- MoWHfTa (P4mm): DFT (r2SCAN) volume 17.5 Å³/atom
- HgZn5S6 (C222): Stillinger-Weber (force field) volume 20.7 Å³/atom
- Ag2PdY3 (P4/mmm), 1 GPa: rev-vdW-DF2 volume 22.4 Å³/atom
- AuPS2 (Pm): rVV10 volume 22.8 Å³/atom
- Ir3Ga2Al (P4/mmm), -0.75% biaxial strain in the (001) plane: DFT (r2SCAN) volume 13.7 Å³/atom
- TiZr2C3 (Immm): DFT (r2SCAN) volume 12.2 Å³/atom
- Sn5C3 (I-42m): SCAN+rVV10 volume 19.9 Å³/atom
- Cd3MgS2Te2 (P3m1): hybrid DFT (HSE06) volume 29.7 Å³/atom
- cubic perovskite cesium calcium chloride: DFT (PBEsol) volume 30.7 Å³/atom
- ZrTeS4 (P2/m): PET-OMat-S+D3(BJ) (machine-learned potential) volume 23.1 Å³/atom
- MoYN3 (Ama2), under biaxial strain of +1.5% in the (010) plane: PET-OMat-S (machine-learned potential) volume 15.0 Å³/atom
- GaAgPtPd (I4/mmm): DFT (PBEsol) volume 15.0 Å³/atom
- Al2RuZr (F-43m): vdW-DF-cx volume 15.9 Å³/atom
- FeIr2Zr (P4/mmm): DFT (r2SCAN) (remark: doubtful: it relaxed to a cell whose proportions differ from the given one's by over 8%) volume 15.5 Å³/atom
- Nb3Rh (Fm-3m): DFT (PBEsol) volume 16.3 Å³/atom; vs observed: Nb3Rh (Pm-3n): volume 16.73 Å³/atom (diffraction)
- Ga2Li2Se3Te (C2), under biaxial strain of +1% in the (010) plane: DFT (PBEsol) volume 24.6 Å³/atom
- Mg2BeHgS4 (R3m): DFT (PBEsol) volume 21.0 Å³/atom
- PdCs2H6 (Fm-3m): PET-OMAD-S (machine-learned potential) volume 19.3 Å³/atom
- Pb2Be2PAs3 (C2): DFT (PBEsol) volume 22.3 Å³/atom
- Rb2CsKAg4S4 (C2/m), -1% biaxial strain in the (100) plane: hybrid DFT (HSE06) volume 27.4 Å³/atom
- Cu3Au-type InPt3, +0.75% axial strain in the [111] direction: PET-OMAD-S (machine-learned potential) volume 15.9 Å³/atom; vs observed: unstrained InPt3 (Pm-3m): volume 15.86 Å³/atom (diffraction)
- MoPt3 (P4/mmm): MS-PBEl volume 14.9 Å³/atom
- wurtzite boron phosphide, under biaxial strain of -1% in the (0001) plane: PET-OMAD-S (machine-learned potential) volume 11.4 Å³/atom; vs observed: unstrained BP (F-43m): volume 11.68 Å³/atom (diffraction)
- In2Ni3Ge (P6/mmm), under biaxial strain of -0.8% in the (11-20) plane: DFT (r2SCAN) volume 15.9 Å³/atom
- CuAg (P4/nmm): TM volume 14.0 Å³/atom
- Au3HgY2Mg2 (I4mm): DFT (r2SCAN) volume 20.9 Å³/atom
- AuNb (P4/mmm): DFT (r2SCAN) volume 17.4 Å³/atom
- Al2AsSb (P3m1), under biaxial strain of +0.5% in the (0001) plane: LDA+SOC volume 25.7 Å³/atom
- CdMg3O4 (Cmmm), 5 GPa: DFT (PBEsol) volume 10.1 Å³/atom
- SnZn3S4 (P4/mmm): DFT (PBEsol) volume 17.8 Å³/atom
- Cu2Mg2Ba (I4/mmm): DFT-LDA volume 21.6 Å³/atom
- CoFe2Ge (C2/m): PET-OMat-S (machine-learned potential) volume 11.8 Å³/atom